r²SCAN gives Al3TcZr2 in P63/mmc, hexagonal a mean atomic volume of 17 Å³ per atom.
r2SCAN+rVV10 predicts that P2S3 in C2/m has a mean atomic volume of 20 Å³ per atom.
r²SCAN gives Ir2K3H9 in P63/mmc, hexagonal a mean atomic volume of 14 Å³ per atom.
r²SCAN predicts that InAuO2 in P63/mmc, hexagonal has a mean atomic volume of 15 Å³ per atom.
r²SCAN predicts that CoMo2B2 in Immm, orthorhombic has a mean atomic volume of 10 Å³ per atom.
r2SCAN+rVV10 predicts that GaRa2PS5 in Pnma, orthorhombic (no spin) has a mean atomic volume of 28 Å³ per atom.
In experiments on TlLi (Pm-3m), the volume is 20.27 Å³/atom (diffraction). r²SCAN predicts that TlLi in Cmcm, orthorhombic (no spin) has a mean atomic volume of 21 Å³ per atom.
r²SCAN gives SnBeCu2Te4 in I-42m, tetragonal a mean atomic volume of 27 Å³ per atom.
r²SCAN predicts that CaIr2Ge2 in I4/mmm has a mean atomic volume of 18 Å³ per atom.
r²SCAN predicts that BaAl2O(BO3)2 in R32 has a mean atomic volume of 15 Å³ per atom.
r²SCAN predicts that Zn3Ni2Y4 in P2/m, monoclinic has a mean atomic volume of 21 Å³ per atom.
r²SCAN gives BaNb2O11P2 in R-3m, rhombohedral a mean atomic volume of 15 Å³ per atom.
Experiment gives Ga2Mn3Tm3Si (P-62m) a volume of 19.05 Å³/atom (diffraction). r²SCAN predicts that Ga2Mn3Tm3Si in P-62m, hexagonal has a mean atomic volume of 19 Å³ per atom.
In experiments on CeSiO4 (I41/amd), the volume is 12.49 Å³/atom (diffraction). HSE gives CeSiO4 in I41/amd, tetragonal a mean atomic volume of 13 Å³ per atom.
r2SCAN+U gives VSnO4 in Cmmm, orthorhombic a mean atomic volume of 11 Å³ per atom.
Experiment gives Ca2BiO2(AsO4) (Cmc21) a volume of 14.75 Å³/atom (diffraction). r2SCAN+rVV10 predicts that Ca2BiO2(AsO4) in Cmc21 has a mean atomic volume of 14 Å³ per atom.
r²SCAN gives Pd4Zr3Sb4 in P-43m, cubic a mean atomic volume of 23 Å³ per atom.
In experiments on GaFe3 (Pm-3m), the volume is 12.67 Å³/atom (diffraction). r²SCAN gives D03 GaFe3 a mean atomic volume of 12 Å³ per atom.
r2SCAN+rVV10 gives Ag2MgSiSe4 in I-4 a mean atomic volume of 25 Å³ per atom.
Experimentally, Sc2O3 (Ia-3) has a volume of 11.96 Å³/atom (diffraction). r²SCAN predicts that cubic Sc2O3 (no spin) has a mean atomic volume of 12 Å³ per atom.
In experiments on CaO (Fm-3m), the volume is 13.92 Å³/atom (300 K, diffraction). r²SCAN gives CaO in Pm-3m a mean atomic volume of 12 Å³ per atom.
r²SCAN predicts that Si3P4 in I-42m, tetragonal has a mean atomic volume of 19 Å³ per atom.
When HgAs2O6 (P-31m) is measured, the volume is 11.28 Å³/atom (293 K, diffraction). r²SCAN gives HgAs2O6 in P-31m a mean atomic volume of 12 Å³ per atom.
r2SCAN+U gives CuMn2P3O12 in P-1, triclinic a mean atomic volume of 12 Å³ per atom.
GGA-PBEsol gives Al3FeY3Si2 in P-62m, hexagonal a mean atomic volume of 18 Å³ per atom.
In experiments on NaGeSbO5 (C2/c), the volume is 12.21 Å³/atom (diffraction). r²SCAN predicts that NaGeSbO5 in C2/c, monoclinic has a mean atomic volume of 12 Å³ per atom.
r²SCAN predicts that Fe2Ir in Cmcm has a mean atomic volume of 13 Å³ per atom.
GGA-PBEsol predicts that RuLi4H5 in I4/m, tetragonal has a mean atomic volume of 8 Å³ per atom.
When Pd4Nb5As4 (I4/m) is measured, the volume is 15.89 Å³/atom (diffraction). GGA-PBEsol predicts that Pd4Nb5As4 in I4/m, tetragonal has a mean atomic volume of 16 Å³ per atom.
Experiment gives CdCuF4 (I4/mcm) a volume of 12.21 Å³/atom (293 K, diffraction). r²SCAN gives CdCuF4 in I4/mcm, tetragonal a mean atomic volume of 12 Å³ per atom.
r²SCAN predicts that TiIn in P4/mmm has a mean atomic volume of 19 Å³ per atom.
In experiments on Ca2CoSi2O7 (P-421m), the volume is 12.80 Å³/atom (diffraction). r2SCAN+U predicts that Ca2CoSi2O7 in P-421m has a mean atomic volume of 13 Å³ per atom.